Calculations on Y2Rh3Sn5 (Cmc21) with DFT-r2SCAN yield a volume per atom of 21 A^3/atom. Measurements on it find a volume of 20.57 Å³/atom (diffraction). Calculations on orthorhombic Sr-Pd compound SrPd (Cmcm) with DFT-r2SCAN yield a net magnetization of 0.0 μB/atom.